DFT results

With GGA-PBEsol, we obtain for CoV2RuO6 (space group R3) (+2% biaxial strain in the (0001) plane) a V/N of 9.5 Å3/atom.

With GGA-PBEsol, we obtain for TiW intermetallic (space group #221) (uniaxial strain ε = +2.4% along [111]) a DOS within ~0.2 eV of EF of 1.629 states/eV per atom, a mean carrier speed at the Fermi energy of 4.527 10⁵ m/s, an elastic strain energy of 4.538 meV atom⁻¹ and a uniaxial stress (tension positive) of 3.727 GPa.

With GGA-PBE, we obtain for Pb₃Ti₂SnO₉ (lead titanium tin oxide) (space group #8) (uniaxial strain ∥ [001]: -3%, transverse dimensions constant) an elastic strain energy of 6.452 meV atom⁻¹ and a uniaxial stress (tension positive) of -4.567 GPa.

Calculations on AlPO₄ (space group #82) (uniaxial strain ∥ [110]: +2.4%, transverse dimensions constant) with AM05 yield a computed minimum direct energy gap of 6.141 eV.

With PET-OMAD-S (machine-learned potential), we obtain for Hf2ZrMoN4 (space group P3m1) a C44 of 127.7 GPa, a Poisson's ratio (Voigt–Reuss–Hill average) of 0.285, a longitudinal wave speed cL in a polycrystal of 6.246 km/s, an isotropic aggregate VS of 3.425 km/s and a Debye temperature (elastic) of 505.6 K.

With rev-vdW-DF2, we obtain for WMo₃S₆Te₂ (space group #44) a V/N of 20.1 Å3/atom.

Calculations on YAlO₃ (yttrium aluminum oxide) (space group #167) (at 4 GPa) with HSE yield a computed bandgap energy of 6.81 eV.

With r²SCAN, we obtain for Ca2PbSn5 (space group Pmmm) (remark: doubtful: it includes the strain energy of another functional's geometry) an E_form of -0.35 eV per atom.

With LAK, we obtain for Sc₂In₂AlN₅ (scandium indium aluminum nitride) (space group #160) (uniaxial strain ε = -1.5% along [0001]) a computed bandgap energy of 1.72 eV.

Calculations on CoNiSi₄ (cobalt nickel silicide) (space group #166) with MACE-MPA-0 (machine-learned potential) yield a V/N of 13.2 Å3/atom.

With r²SCAN, we obtain for Ti₂PtPdSi₄ (titanium platinum palladium silicide) (space group #6) (uniaxial strain ε = -1% along [010]) a V/N of 14.7 Å3/atom.

Calculations on Ag₃Zn₃CdSn intermetallic (space group #25) (biaxially strained by +1.6% in the (100) plane) with GGA-PBEsol yield a computed bandgap energy of 0.00 eV.

With PET-OMat-S+D3(BJ) (machine-learned potential), we obtain for Y₂ScGaN₄ (yttrium scandium gallium nitride) (space group #160) an E_form of -1.47 eV per atom.

Experiment gives ZrO2 (Pca21) a = 5.26, b = 5.068, c = 5.077 Å (diffraction, on the paper's own axes). Calculations on ferroelectric orthorhombic ZrO₂ with DFT-LDA (remark: doubtful) yield a mean nearest-neighbour distance of 2.059 Å, a cell parameter a of 5.219 Å, a cell length b of 5.023 Å, a c-axis lattice parameter of 5.037 Å and a Zr-site bond length averaged over the 7 nearest neighbours of 2.141 Å.

With rigid-ion Morse (force field), we obtain for CaZn₅O₆ (calcium zinc oxide) (space group #146) a modulus of rigidity (Hill average) of 33.60 GPa, a Hill-averaged Young's modulus of 92.75 GPa, a C11 of 182.4 GPa, a C12 of 126.6 GPa, a C13 of 102.9 GPa and a C33 of 149.1 GPa.

Calculations on Al₂TaNbO₈ (aluminum tantalum niobium oxide) (space group #30) with GGA-PBEsol yield an E_form of -2.98 eV per atom.

With GGA-PBE, we obtain for TiNbAl₆ intermetallic (space group #12) a DOS within ~0.2 eV of EF of 0.319 states/eV per atom.

With GGA-PBEsol, we obtain for Ti₂NbVSe₈ (titanium niobium vanadium selenide) (space group #47) a net magnetization of 0.08 Bohr magnetons per atom.

Calculations on BiSbSe₃ (space group #11) with PBE+D3(BJ) yield an average distance from the Se site to its first coordination shell of 2.931 Å.

Calculations on Hf₂MoTiO₈ (hafnium molybdenum titanium oxide) (space group #115) with GGA-PBEsol yield an E_form of -2.97 eV per atom.

Calculations on VPtTe₄ (vanadium platinum telluride) (space group #10) (biaxially strained by -3% in the (001) plane) with PBE+D3(BJ) yield a cell parameter a of 5.478 Å, a cell length b of 3.720 Å, a c-axis lattice parameter of 7.080 Å, a mass per unit volume of 8.716 g/cm³, a mean nearest-neighbour distance of 2.684 Å and a smallest first-neighbour distance of tellurium of 2.670 Å.

With GGA-PBEsol, we obtain for BaSrSi₄ (barium strontium silicide) (space group #119) (biaxially strained by -0.75% in the (001) plane) a cell parameter a of 4.463 Å, a c-axis lattice parameter of 13.96 Å, a mass per unit volume of 4.028 g/cm³, a mean nearest-neighbour distance of 2.633 Å, a smallest first-neighbour distance of silicon of 2.310 Å and a maximum first-shell bond length around silicon of 2.510 Å.

Calculations on BaCaF₂Cl₂ (space group #99) with DFT-LDA yield a cell parameter a of 4.038 Å, a c-axis lattice parameter of 6.887 Å, a mass per unit volume of 4.233 g/cm³, a mean nearest-neighbour distance of 2.592 Å, a smallest first-neighbour distance of fluorine of 2.351 Å and a maximum first-shell bond length around fluorine of 3.004 Å.

With PET-OMat-S (machine-learned potential), we obtain for Sn₂Si₄C₅Ge (space group #156) a C44 of 65.19 GPa, a Poisson's ratio (Voigt–Reuss–Hill average) of 0.259, a theoretical Vickers hardness (Hv, empirical model) of 11.92 GPa, a longitudinal wave speed cL in a polycrystal of 7.126 km/s, an isotropic aggregate VS of 4.062 km/s and a Debye temperature (elastic) of 558.3 K.